1. SiGe4C (P3m1), +2.25% uniaxial strain along [1-100]: r²SCAN unit-cell edge length a 3.806 Å, lattice constant c 9.207 Å, density ρ 4.824 g/cm³, average nearest-neighbor distance ⟨d$_{NN}$⟩ 2.209 Å, distance from carbon to the closest atom in its first coordination shell 1.987 Å, longest C bond length in the first coordination shell 2.311 Å
2. orthorhombic SrCuO$_{2}$, +3.6% shear strain between [010] and [001]: PBEsol+DMFT largest screened d-shell local moment in the paramagnetic phase 0.793 μB, highest instantaneous on-site magnetic moment of the d electrons 0.922 μB
3. tetragonal Si$_{5}$C$_{3}$ (No. 121): r²SCAN unit-cell edge length a 4.646 Å, lattice constant c 9.208 Å, density ρ 2.948 g/cm³, average nearest-neighbor distance ⟨d$_{NN}$⟩ 1.964 Å
4. trigonal Sc$_{2}$Si (No. 164): r2SCAN+D3(BJ) average volume per atom 24.4 Å³ per atom
5. CaTl2O2 (R-3m): r2SCAN+D3(BJ) (remark: without LO-TO splitting) highest phonon wavenumber at q = 0 (without LO–TO splitting) 459 cm^-1
6. monoclinic Ba$_{2}$SrMgZn$_{2}$Se$_{6}$ (No. 12): GGA-PBEsol CBM effective mass 0.40 m_0
7. triclinic sodium disulfide (No. 2): GGA-PBEsol average volume per atom 23.8 Å³ per atom; vs measured: NaS (R-3m): volume = 26.23 Å³/atom (diffraction)
8. cubic MgAuAl (No. 216): HSE average volume per atom 20.0 Å³ per atom
9. cubic MnPd$_{2}$Ga (No. 225): PBEsol+DMFT largest screened d-shell local moment in the paramagnetic phase 3.937 μB, highest instantaneous on-site magnetic moment of the d electrons 4.026 μB
10. Ta2RuAl3 (R-3m): GGA-PBEsol (remark: without LO-TO splitting) highest phonon wavenumber at q = 0 (without LO–TO splitting) 544 cm^-1
11. B2 FeV, -3% biaxial strain in the (001) plane, other dimensions held: LDA density of states within about 0.2 eV of the Fermi energy 1.517 states/eV per atom, mean carrier speed at the Fermi energy 2.640 10⁵ m/s, spin polarization near E$_{F}$ 47.66 %, maximum local spin moment 0.570 μB, average in-plane stress (σ$_{xx}$ + σ$_{yy}$)/2 (tensile > 0) -18.83 GPa; vs measured: unstrained FeV (Pm-3m): ordered moment = 0.91 μB (for Fe, ordered alloy, average Fe moment)
12. monoclinic CaBiSbF$_{8}$ (No. 8): HSE06+D3(BJ) theoretical E$_{g}$ 6.01 eV